PdS2O5 (C2/c), +1.2% biaxial strain parallel to (010) by rev-vdW-DF2 => maximum distance from S to its first-shell neighbors 1.700 Å, strain along the (010) plane normal -1.442 %
C6H8Br2N2Ni (P2/c) by HSE => CBM effective mass 1.94 m0
PbSnPd6In4 (C2/m), -0.5% biaxial strain parallel to (100) by HSE => N(E) within ~0.4 eV of EF 0.244 states/eV per atom
cinnabar (HgS) (P3221), at 2 GPa by PET-OMAD-S+D3(BJ) (machine-learned potential) => average volume per atom 20.6 Å3/atom [experiment: HgS (P3221) at ambient pressure: volume = 23.55 Å³/atom (diffraction)]